| Crystal | Space group | Case | Functional | Remark | Theoretical bandgap energy [eV] | observed |
|---|---|---|---|---|---|---|
| Cu2RbS4V | Ama2 | sheared by +6.75% between the [100] and [010] axes | DFT-LDA | - | 1.09 | unstrained Cu2RbS4V (Ama2): band gap 1.45 eV (optical measurement) |
| Al3Sr2 | Fdd2 | in the Ca2Al3 lattice | HSE06 hybrid DFT | - | 0.00 | - |
| Ga2InN4Sc | C2/m | - | HSE06 hybrid DFT | - | 2.75 | - |
| Zr2Al3 | P4/m | - | r²SCAN-L | - | 0.00 | - |
| CdMgTe4Zn2 | R3m | - | DSH+SOC | - | 2.12 | - |
| delafossite CuAlO2 | R-3m | +2% uniaxial strain along [0001], other dimensions held | HSE06 hybrid DFT | - | 3.27 | - |
| Al2SSe2 | Cm | - | evGW0@r²SCAN | - | 3.49 | - |
| AlAsIn2P2 | P3m1 | +1% biaxial strain parallel to (0001), zero out-of-plane strain | DFT-LDA | - | 0.69 | - |
| Al3GaN3P | Amm2 | under 6 GPa | HSE06 hybrid DFT | - | 0.37 | - |
| AgAsCl6Li | C2 | - | HSE06 hybrid DFT | - | 0.00 | - |
| α-quartz GeO2 | P3121 | - | mBJ | - | 6.13 | band gap 6.6 eV (hexagonal, quartz type) |
| MgO2Zn | P3m1 | uniaxial strain ∥ [0001]: +4.5%, transverse dimensions constant | HSE06 hybrid DFT | - | 3.31 | Mg0.5Zn0.5O (alloy): band gap 4.5 eV (film) |
| B2C2Mg | Pnnm | - | SCAN0 | doubtful: the step to a band edge, which was taken from another method's bands, may not hold here | 3.14 | - |
| NbRu2Ta2W | Cmmm | uniaxially strained by +1.5% along [001] | r²SCAN-L | - | 0.00 | - |
| GeSi2 | P-3m1 | under 1.5 GPa | HSE06 hybrid DFT | - | 1.08 | - |
| Ag2BInS4 | I-4 | in the Ag2GaBS4 lattice | evGW0@PBEsol | - | 2.21 | - |
| AlGaN2 | P4/mmm | (100)-plane biaxial strain: +1% | r2SCAN meta-GGA | - | 1.58 | - |
| MgZnS2 | R-3m | - | DFT (PBEsol) | - | 1.93 | - |
| α-C3Mg2 | - | - | HSE06 hybrid DFT | - | 2.44 | - |
| Ca2Ga4Sr | Immm | - | DFT (PBEsol) | - | 0.00 | - |
| NaIrS2 | R-3m | - | LC-ωPBE | - | 5.98 | - |
| BaCaO4 | Cmmm | - | DFT-LDA | - | 2.31 | - |
| I6KRb2Y | R-3 | - | HSE06 hybrid DFT | - | 4.60 | - |
| CsAgAsCl6 | C2 | -0.5% uniaxial strain along [001] | HSE06 hybrid DFT | - | 0.00 | - |